First-principles data

We ran DFT (PBE) on MoWS₂Se₂ in P6̄m2 (-4.5% biaxial strain in the (0001) plane, other dimensions held) and found that its computed smallest direct gap is 1.241 eV. Experimentally, MoWS2Se2 (alloy, P63/mmc) has an optical gap of 1.74 eV (nanostructure, UV-Vis absorbance).

When CoMnB₂ in Pmn2₁ is calculated with DFT (PBEsol), the mean atomic volume is 8 Å^3/atom.

We ran PBE0 on Sc₃GaO₆ in R3 and found that its computed bandgap is 6.9 eV.

When GaInN₂ in P3m1 (at 6 GPa) is calculated with GFN1-xTB (tight binding) (remark: without LO-TO splitting), the ω_max(Γ) is 510 cm⁻¹.